Calculated properties

Measurements on unstrained MnAlGe (P4/nmm) find an ordered moment of 1.4 μB (powder, for Mn, neutron diffraction).
Q: What does optB88-vdW give for C38-type MnAlGe ([100] axis strained uniaxially by +0.5%)?
A: The DOS within ~0.2 eV of E<sub>F</sub> is 0.549 states/eV per atom, the spin polarisation near the Fermi level is -53.75 % and the max. atomic spin moment m<sub>s</sub> is 1.738 Bohr magnetons.

Task: estimate the PBEsol result for MnV<sub>4</sub>Co<sub>2</sub>Pd [I4/mmm] (in the unit cell of MnFe<sub>4</sub>Co<sub>2</sub>Pd).
Answer: DOS within ~0.2 eV of E<sub>F</sub> 1.227 states/eV per atom, spin polarisation near the Fermi level 23.84 % and max. atomic spin moment m<sub>s</sub> 1.178 Bohr magnetons

Task: estimate the SOGGA11 result for TaNb<sub>2</sub>Si<sub>3</sub>Ge<sub>3</sub> [C2].
Answer: calculated band-gap energy 0.00 eV

Q: What does r2SCAN give for CaBi2S4 [I422] (on the lattice of CaIn2S4)?
A: The mean nearest-neighbour (NN) spacing is 2.764 angstrom and the ⟨d<sub>NN</sub>⟩ (Bi site, 4-fold coordination) is 2.712 angstrom.